Calculated properties

1. MgIrRhAl (space group F-43m): HSE06 heat of formation -0.96 eV per atom
2. NaIrS2 (space group R-3m): HSE06 theoretical lowest direct band-gap energy E_dir 2.300 eV, directionally averaged hole effective mass (harmonic mean) 0.955 m_0
3. ZrRhNiCu (space group Pmmm): r2SCAN (remark: without LO-TO splitting) maximum zone-center phonon frequency (no LO-TO splitting) 239 cm-1
4. CaCuO2 (space group P4/mmm), -1% uniaxial strain along [100]: HSE06 theoretical energy gap 0.00 eV; vs expt.: unstrained CaCuO2 (P4/mmm): band gap = 1.5 eV
5. Li6SbO5I (space group F-43m): HSE06+BSE ground-state direct-exciton binding energy 0.665 eV, lowest bright exciton energy 3.190 eV, refractive index n at 589 nm with electron-hole interaction 2.003
6. Mo (molybdenum): r2SCAN density of states within about 0.4 eV of the Fermi energy 0.613 states/eV per atom, free-carrier plasma energy averaged over all directions 8.665 eV, product of resistivity and electron mean free path, averaged over directions 6.248 10⁻¹⁶ Ω m²; vs expt.: plasma energy = 5.78 eV (from infrared Drude fit, optical); Mo (Im-3m): product of resistivity and mean free path = 6.2 10⁻¹⁶ Ω m² (film, 295 K, by Fuchs' model, Fuchs-Sondheimer fit of resistivity against thickness)
7. Ba3Li2Zn (space group P4/mmm): HSE06 average volume per atom 40.9 Å³/atom
8. TiTaHfAl5 (space group P4/mmm): r2SCAN density 6.777 g/cm3, nearest-neighbor distance averaged over all atoms 2.813 angstrom, cell parameter a 3.978 angstrom, c 8.394 angstrom, average Hf-site bond length (12 nearest neighbors) 2.880 angstrom
9. VMn3 (space group Pm-3m): SevenNet-0 (machine-learned potential) (remark: without LO-TO splitting) maximum zone-center phonon frequency (no LO-TO splitting) 255 cm-1
10. Zn6SeS5 (space group P31m): r2SCAN heat of formation -0.97 eV per atom
11. tolovkite (IrSbS) (space group P2_13): PBEsol Hill-averaged Poisson ratio 0.254, aggregate compressional wave velocity VP 5.243 km/s, speed of sound (shear waves, polycrystal) 3.010 km/s, Debye temperature from elastic wave velocities 378.1 K
12. Pd2InF8 (space group C2/m): r2SCAN heat of formation -1.86 eV per atom